DFT results

Mn₂FeGa in Imm2 was studied in r2SCAN+DMFT at 600 K with a fixed double counting, where its light transmittance τ_v (metal film, thickness 10 nm, DMFT) equals 22 %, its energy gap of the paramagnetic phase in the DMFT optical-response calculation equals 0.0 eV, its DMFT optical conductivity integrated up to 0.5 eV, normalized to the band-structure value equals 60 %, its DMFT-calculated linear absorption coefficient for 5000 nm light equals 24.4 per μm, its DMFT reflectance at 5000 nm equals 81 % and its solar-weighted absorptance of a smooth, flat surface from dynamical mean-field theory equals 39 %.
chromium vanadate-III was studied in r²SCAN, where its theoretical density equals 4.04 g/cm3, its decomposition energy (negative if stable) equals -4 meV atom⁻¹ and its cohesive energy per atom equals 5.75 eV/atom.
LaAlTiSnO₆ in R3 was studied in r2SCANh, where its calculated bandgap equals 2.6 eV.
Within r²SCAN, Fe₅IrB₂ in Amm2 is found to have a formation enthalpy of -0.2 eV/atom.
MgTeS₃ in R3c was studied in r2SCAN+rVV10, where its maximum electromechanical coupling coefficient k_t² equals 26.6 %, its maximum longitudinal piezoelectric strain coefficient equals 50.3 pC/N, its maximum longitudinal piezoelectric constant e_33 equals 2.33 C m⁻², its maximum effective transverse piezoelectric coefficient e31,f equals 1.17 C m⁻², its maximum longitudinal piezoelectric voltage coefficient equals 143.8 mV m/N and its maximum energy harvesting figure of merit e31,f²/ε equals 4.2 GPa.
Within PBEsol, Ga₃Rh₅O₁₂ in R3 (temperature: 300) is found to have a lattice thermal conductivity κ_l parallel to c at T = 300 K from Boltzmann transport calculations with the PBEsol functional of 24.43 W/(m·K).
Sn₂TaSe₂ in P6₃/mmc was studied in rev-vdW-DF2, where its net magnetization equals 0.0 μ_B/atom.
beryllium sulfide in P4₂/mnm was studied in r2SCAN+rVV10, where its bulk elastic modulus equals 91 GPa. In the lab, BeS (F-43m) shows a bulk modulus of 105 GPa.
Within Ziman's formula (on r2SCAN's electron-phonon coupling, with PBEsol's spin-orbit correction), Ta₅W₄B₂ in Cmmm is found to have a d ln ρ_e-ph/dT at T = 300 K (r2SCAN, SOC-corrected where applicable) of 0.385 % per K.
NaCuO in I4/mmm (temperature: 300) was studied in r2SCAN+U, where its maximum directional κ_L at 300 K from the r2SCAN+U phonon Boltzmann transport equation equals 5.37 W/(m·K), its directionally averaged isotopically pure lattice thermal conductivity κ_lat at 300 K from the Boltzmann transport equation with r²SCAN+U equals 5.39 W/(m·K), its r2SCAN+U BTE 4ph share of heat-carrying phonon scattering at T = 300 K equals 10.0 %, its Λ_50 (r2SCAN+U phonon BTE, 300 K) equals 25.3 nm, its a-axis lattice thermal conductivity κ_lat at 300 K (r2SCAN+U, phonon BTE) equals 5.37 W/(m·K) and its b-axis κ_L at 300 K from the phonon BTE with r2SCAN+U equals 5.37 W/(m·K).
Mg₂Fe₃Si₃N₈ in P4̄ was studied in r²SCAN (remark: the magnetic order is undecided), where its net magnetization equals 0.2 μ_B/atom.
Within PBEsol+U, chromium(II) diphosphate in C2/c (remark: without LO-TO splitting) is found to have a highest optical phonon frequency at Γ of 1194 1/cm.
Sr₃GeO in Pnma was studied in r²SCAN, where its net magnetization equals 0.0 μ_B/atom.
Within r²SCAN, Hf₂TiC₃ in P3̄m1 is found to have a ρ(300 K) of 14 μΩ cm.
The (001) surface of AlCl3 in Fddd was studied in r²SCAN, where its surface energy equals 0.1 J m⁻².
thallium indium ditelluride in R3m was studied in r2SCAN+rVV10, where its atomic volume equals 37 Å³/atom. Experiment gives TlInTe2 (I4/mcm) a volume of 32.38 Å³/atom (diffraction).
Dy₂Ni₃B₆ in Cmmm (compare: mixture) was studied in PBEsol (remark: 4f moments left out), where its largest magnetic moment on any atom in GGA-PBEsol equals 0.00 μB.
Dy₃O₄F in R3̄m (temperature: 300) was studied in HSE06, where its phonon thermal conductivity in the direction of highest conductivity at 300 K from HSE06 Boltzmann transport calculations equals 3.20 W/(m·K), its average isotopically pure lattice thermal conductivity at 300 K (BTE, HSE06) equals 2.86 W/(m·K), its 4-phonon scattering normalised by total scattering for heat-transporting modes at 300 K (phonon Boltzmann equation, HSE06 hybrid DFT) equals 19.2 %, its MFP below which phonons contribute 50% of κ_lat at 300 K (HSE06, BTE) equals 8.2 nm, its lattice thermal conductivity κ_a at 300 K (Boltzmann transport, HSE06 hybrid functional) equals 3.20 W/(m·K) and its BTE-calculated LTC along the b axis at 300 K using HSE06 equals 3.20 W/(m·K).
A (101̄) slab of Zn₃Be₂S₅ in P2₁ was studied in r²SCAN, where its surface energy equals 0.5 J m⁻².
BaLaC₄ in I4₁/amd was studied in r²SCAN, where its atomic volume equals 20 Å³/atom.
Within r²SCAN, lanthanum scandate in Imma is found to have a shear modulus of elasticity of 82 GPa and a Young modulus of 212 GPa.
Within r²SCAN, MnP-type nickel germanide (spin-orbit: if heavy) is found to have a 300 K resistivity of 8-nm-wide square nanowires from r2SCAN, corrected for spin-orbit interaction where applicable of 20.1 μΩ cm.
MgCdSb4 in C2221 was studied in r2SCAN+rVV10, where its max. principal κ_L (300 K, BTE, r2SCAN) equals 1.25 W/(m·K).
Within HSE06, zinc silicon arsenide in Pna2₁ is found to have a formation enthalpy of -0.3 eV/atom. As measured, ZnSiAs2 (I-42d) has a formation enthalpy of -92.9 kJ/mol.